Calculated properties

At the PET-OMAD-S (machine-learned potential) level, Ca2Mg2AsSe2Cl [Imm2] shows an E_f of -1.48 eV atom⁻¹.
According to DFT-r2SCAN, LiLaSn2O6 [R3] has a lowest zone-center optical phonon frequency (negative if imaginary) of 81.99 cm^-1, a ⟨ε_∞⟩ of 4.162, a static refractive index n(0) averaged over directions of 2.040 and a signed birefringence (n_ε − n_ω) of -0.038.
According to rev-vdW-DF2, BiAsOS2 [Ima2] has a directionally averaged hole effective mass (harmonic mean) of 0.698 m_e.
At the DFT (LDA) level, MgSnAsP [I212121] shows an E_f of -0.28 eV atom⁻¹.
According to DFT-PBEsol, Hf2ZrWN4 [P3m1] has a lowest zone-center optical phonon frequency (negative if imaginary) of 66.00 cm^-1, a phonon-induced electrical resistivity parallel to the basal plane at room temperature of 88.56 micro-ohm cm, a ρ_c (phonon-limited, 300 K) of 67.67 micro-ohm cm, a total EPC strength λ of 0.834 and an electron mean free path at room temperature of 3.073 nm.
According to DFT-PBEsol, TaPd6In [P4/mmm] (remark: without LO-TO splitting) has a highest Γ-point phonon frequency of 216 cm^-1.
At the vdW-DF3-opt2 level, Ba2ReH7 [Cm] (-0.8% biaxial strain in the (001) plane) shows a total energy per atom referenced to zero strain of 0.472 meV atom⁻¹ and an average of the two in-plane principal stresses (tension taken as positive) of -0.606 GPa.
According to DFT-r2SCAN, inverse Heusler Ti2CoGa (remark: doubtful) has a cell volume per atom of 14.1 Å³ per atom.
According to DFT-HSE06, ScAsS2 [P1] has a computed lowest direct band-gap energy E_dir of 2.049 eV and a directionally averaged hole effective mass (harmonic mean) of 0.800 m_e.
At the DFT-r2SCAN level, W2IrPt [I4/mmm] shows an ab-plane ρ × λ of 7.588 10⁻¹⁶ Ω m² and a ρ_0λ along c of 12.65 10⁻¹⁶ Ω m².
At the DFT-HSE06 level, beta-hafnium molybdate shows a unit-cell edge length a of 11.33 Å, a unit-cell edge length b of 8.012 Å, a length of lattice vector c of 7.453 Å, a volumetric mass density of 5.786 g/cm^3, a mean distance to the closest neighbouring atom of 1.816 Å and a conventional-cell β of 122.3 degrees. In the lab, it shows a = 11.414, b = 7.91, c = 7.439 Å (powder X-ray diffraction, on the paper's own axes).
At the PET-OMAD-S (machine-learned potential) level, CdInPSe [R3m] shows a shear modulus (VRH average) of 23.50 GPa, an aggregate Young's modulus Y (VRH) of 62.02 GPa, an elastic stiffness constant C11 of 94.06 GPa, an elastic stiffness constant C12 of 39.75 GPa, an elastic stiffness constant C13 of 36.10 GPa and an elastic stiffness constant C33 of 103.2 GPa.